formula  symmetry  system  theory  remark  result  experimental value
monoclinic ordered MgTe₀.₇₅Se₀.₂₅  Cm  -  DFT (PBEsol)  -  energy of formation -0.9 eV per atom  -
2H-SiC  P63mc  +1.6% biaxial strain in the (11-20) plane  GFN1-xTB (tight binding)  -  energy relative to the unstrained cell 8.120 meV/atom; mean in-plane stress, positive in tension 7.067 GPa  -
antifluorite Rb2Se  Fm-3m  -  DFT (PBEsol)  -  volume 42 Å³ per atom  volume = 42.97 Å³/atom (diffraction)
2H-zinc selenide  -  at a pressure of 0.5 GPa  DFT (PBEsol)  -  mean electron mass 0.10 electron masses  ZnSe (F-43m) at ambient pressure: electron mass = 0.137 m_e (bare mass, polaron effect removed, cyclotron resonance)
zinc-blende beryllium sulfide  -  -  DFT (PBEsol)  -  volume 14 Å³ per atom  -
rock-salt calcium sulfide  -  at a pressure of 1 GPa  DFT-LDA  -  volume 21 Å³ per atom  CaS (Fm-3m) at ambient pressure: volume = 23.03 Å³/atom (diffraction)
hexagonal Ti (titanium)  P6/mmm  uniaxial strain ∥ [1-100]: +1%  r2SCAN meta-GGA  -  volume 17 Å³ per atom  unstrained Ti (P63/mmc): volume = 17.66 Å³/atom (diffraction)
defect chalcopyrite cadmium gallium telluride  -  -  DFT (PBE)  -  volume 34 Å³ per atom  volume = 31.32 Å³/atom (diffraction)
tetragonal Ga₃PN₂  I-4m2  -  DFT (PBEsol)  -  volume 14 Å³ per atom  -
cubic ordered Sr₀.₂₅Ca₀.₇₅  Pm-3m  -  DFT (PBEsol)  -  transverse speed of sound in a polycrystal 1.930 km/s; elastic Debye temperature 182.9 K  -
K2Mg2SbP  Imma  -  r2SCAN meta-GGA  doubtful: it includes the strain energy of another functional's geometry  energy of formation -0.8 eV per atom  -
tetragonal ordered AlP₀.₅As₀.₅  I-42d  -  PET-OMAD-S (machine-learned potential)  without LO-TO splitting  top optical phonon 419 cm⁻¹  -